DFT results

Ir3Co in No. 221 by PBEsol -> formation energy 0.04 eV/atom
TiBeB(11-20) surface in No. 187, slab thickness = 4.9 Å by PBEsol -> density of states within about 0.2 eV of the Fermi level 0.677 states/eV per atom
HgCd4SSe4 in No. 8 by HSE06 -> calculated band gap 1.02 eV
AlGa2InO6 in No. 146, neutral In vacancy defect (Vac_In), 40-atom simulation cell, with respect to the elemental phases by PBEsol -> formation energy 7.98 eV
NaFeAs in P4/nmm, Cd substituting for Na, 1 in 8 by PBE -> substitution energy 0.86 eV
ScInGa2O6 in R3 by SevenNet-0 (machine-learned potential) -> elastic Debye temperature 487.8 K
Ga8Se5S3, neutral Ga vacancy (site 1 of 8) in a sheet, 32-atom cell, from the pure elements by PBEsol+D3(BJ) (remark: doubtful: it includes the strain energy of another functional's geometry) -> formation energy 2.59 eV
Mg3RuC4 in Immm, (100) surface, 6.8 Å film by PET-OMat-S (machine-learned potential) -> surface energy 1.09 J/m2
Ge in No. 63 by PBEsol -> volume 24.8 Å³/atom; vs measured: Ge (Fd-3m): volume = 22.64 Å³/atom (298 K, diffraction)
PdLi(11-20) surface in No. 187, slab thickness = 6.9 Å by PBEsol -> calculated band gap 0.00 eV
WNb2(001) surface in No. 69, slab thickness = 20.6 Å by PBEsol -> surface energy 2.37 J/m2
FeCoPt in Imm2, (100) surface, 6.6 Å film by EAM (force field) -> surface energy 2.68 J/m2
1T-SnSSe, free-standing 2D crystal, layer number N = 1 by HSE06@PBE -> calculated band gap 1.59 eV; vs measured: SnSSe (alloy, P-3m1): band gap = 1.59 eV (nanostructure, diffuse reflectance)
Hg3Te2Br2 in No. 199, Bi substitutional on Te (Bi_Te), 1-in-8 replacement by PBEsol (remark: doubtful) -> net spin moment of the cell 0.500 μB, largest spin moment on one atom 0.087 μB
Ge2SSe in No. 26, free-standing 2D crystal, layer count 2 by LDA (remark: doubtful) -> electron affinity 3.91 eV
anatase TiO2(100) surface, slab thickness = 7.6 Å by optB88-vdW -> electron affinity 5.20 eV; vs measured: TiO2 (anatase, I41/amd): electron affinity = 3.9 eV
GaP, (0001)-oriented film, approx. thickness 13 Å, In instead of the outermost Ga by PBEsol -> density of states within about 0.2 eV of the Fermi level 0.546 states/eV per atom
AlAs, (11-20)-oriented film, approx. thickness 9 Å, N instead of the outermost As by PBEsol -> work function 5.82 eV
Cd3S2Se(11-20) surface in No. 156, slab thickness = 4.3 Å by LDA -> calculated band gap 1.92 eV
C54 TiSi2(001) surface in No. 70, slab thickness = 8.5 Å by LDA -> work function 3.94 eV; vs measured: TiSi2 (Fddd): work function = 3.95 eV
wurtzite CdS in P63mc, As substituting for S, 1 in 24 by PBEsol -> lattice constant a 4.124 Å, lattice constant c 6.740 Å, mean distance from the doped site to its 4 nearest neighbours 2.565 Å, change in volume per atom 0.468 %
TaHf4C5 in No. 87, neutral C vacancy defect (Vac_C) (next to 5 Hf and 1 Ta), 30-atom simulation cell, with respect to the elemental phases by MACE-MPA-0 (machine-learned potential) -> formation energy 1.38 eV
TiSiO4 in Cmmm by rigid-ion Morse (force field) -> lowest optical phonon at the zone centre (negative if imaginary) 40.21 cm⁻¹
ReV2Al in No. 225 by PBE -> density of states within about 0.4 eV of the Fermi level 1.171 states/eV per atom, energy of mixing from AlRe3 and AlV3 in the Fm-3m structure -124.3 meV/atom